Computed values

According to evGW@r2SCAN, Ag2O3 in Fdd2 (+2% biaxial strain in the (100) plane, other dimensions held) has a calculated direct band gap of 1.558 eV. According to r2SCAN+D4, C18H14N2S4 in P2_1/c (+0.5% biaxial strain in the (100) plane) has a strain energy E_s of 0.037 meV atom⁻¹ and a mean in-plane stress σ_∥ (positive = tensile) of 0.101 GPa. According to LAK, HfPt4Se7Te3 in P3m1 (on the lattice of HfSn4Se7Te3) has a calculated band gap of 0.00 eV. According to HSEsol, Ti5Al4 in P6_3/mcm (on the lattice of Zr5Al4) has a calculated band gap of 0.00 eV. At the hybrid DFT (HSE06) level, Sr2W3O8 in C2/m (remark: doubtful: it includes the strain energy of another functional's geometry) shows an E_f of -2.23 eV atom⁻¹. At the AM05 level, CaPt2ZnGe in P4/nmm (on the lattice of CaPt2ZnSi) shows a DOS within ~0.2 eV of E_F of 0.481 states/eV per atom. At the optB86b-vdW level, Mn5Rh in P4/mmm (remark: doubtful: it includes the strain energy of another functional's geometry) shows an E_f of 0.55 eV atom⁻¹. At the r2SCAN-L level, Rh3Zn2Sb in P-3m1 shows a volume per atom of 14.8 A^3/atom. At the MACE-MPA-0 (machine-learned potential) level, Zr2Si3C5 in I-4m2 shows a Voigt–Reuss–Hill shear modulus of 39.20 GPa, a polycrystalline Young's modulus (Hill) of 109.5 GPa, a C11 of 331.0 GPa, a C12 of 40.75 GPa, a C13 of 146.4 GPa and a C33 of 257.0 GPa. At the PET-OMat-S (machine-learned potential) level, Mn3Pd2Ni in Imma shows a volume per atom of 14.2 A^3/atom. According to MS0, SnSi5CGe5 in P3m1 has a DOS within ~0.4 eV of E_F of 0.095 states/eV per atom. According to HSE06+D3, triclinic tetrathiafulvalene (C6H4S4) (remark: doubtful) has an electron effective mass of 2.67 m_e. At the r2SCAN+SOC level, Sc6Zn4CdSi in Cmmm shows a DOS within ~0.4 eV of E_F of 0.645 states/eV per atom. According to DFT-PBEsol, Si2N2O in Cmc2_1 has a volume per atom of 12.0 A^3/atom. As measured, Si2N2O (Cmc21) has a volume of 11.81 Å³/atom (diffraction). At the DFT-PBEsol level, CrCu2Pd in Fm-3m (remark: not the ground state) shows a largest on-site spin moment of 3.310 Bohr magnetons. According to rev-vdW-DF2, Sc2SSe2 in R3m has a hole conductivity effective mass (directional harmonic mean) of 0.509 m_e, a Voigt–Reuss–Hill shear modulus of 21.68 GPa, a polycrystalline Young's modulus (Hill) of 54.42 GPa, a C11 of 105.7 GPa and a C12 of 26.99 GPa. According to DFT-PBEsol, Y2HfTaZn12 in P-6m2 has a volume per atom of 16.1 A^3/atom. According to r2SCAN+D3(BJ), VPtSe3Te in Cm has a smallest first-neighbour distance of tellurium of 2.630 Å and a maximum first-shell bond length around tellurium of 2.767 Å. According to DFT (r2SCAN), Co5Al in P-62m (at 8 GPa) (remark: doubtful) has a volume per atom of 10.7 A^3/atom. At the rVV10 level, C10H8Cl2F2N2Pt in P-1 (at 0.5 GPa) shows a calculated direct band gap of 2.253 eV. At the DFT (r2SCAN) level, SrPdH6 in R-3m shows a threshold energy for strong absorption (10 per micrometer) of 2.978 eV, a 589 nm reflectivity of 18.86 %, a refractive index at a wavelength of 589 nm of 2.535, an extinction coefficient at 589 nm of 0.000, a refractive index at a wavelength of 193 nm of 1.533 and an extinction coefficient at 193 nm of 0.899. According to HSE12s, Cu4Ag2PdIn3Sn2 in Pm has a calculated band gap of 0.00 eV. At the SCAN level, Pt5NiZn4 in P4/mmm (remark: doubtful) shows a spin polarization P close to the Fermi level of -31.13 %. At the DFT (r2SCAN) level, BaSrMgS2I2 in Cmcm shows an electron effective mass of 0.45 m_e. At the GFN1-xTB (tight binding) level, Pb3SnTe4 in C2/m (+1% biaxial strain in the (001) plane) shows a strain energy E_s of 2.452 meV atom⁻¹ and a mean in-plane stress σ_∥ (positive = tensile) of 1.349 GPa. At the HSE06+D3 level, AlGa3TeSeS2 in P1 (P1 order with 0% unlike pairs) shows a mass density of 4.200 g/cc, a mean nearest-neighbour (NN) spacing of 2.414 Å, a lattice parameter along the a axis of 7.486 Å, a lattice constant b of 7.486 Å and a c lattice constant of 8.529 Å. At the DFT (LDA) level, CoNi2Al in P4/mmm shows an E_f of -0.36 eV atom⁻¹. According to v2-sregTM, Cs2NaMnH6 in P-3m1 has a largest on-site spin moment of 2.000 Bohr magnetons. At the DFT (r2SCAN) level, Hf3CoNi2Si3 in P3m1 shows a volume per atom of 16.1 A^3/atom. According to hybrid DFT (HSE06), MnPd in P4/mmm (+3% biaxial strain in the (001) plane, other dimensions held) (remark: not the ground state) has a DOS within ~0.2 eV of E_F of 0.306 states/eV per atom, a spin polarization P close to the Fermi level of -14.76 % and a largest on-site spin moment of 4.449 Bohr magnetons. In experiments on unstrained MnPd (CuAuI type, P4/mmm), the ordered moment is 4.4 μB (for Mn, 298 K, neutron diffraction). At the DFT-PBEsol level, double perovskite Ba2GdSbO6 shows a largest on-site spin moment of 6.758 Bohr magnetons. At the HISS level, C4H7I2NS2 in Cc (at 2.5 GPa) shows a calculated band gap of 3.63 eV.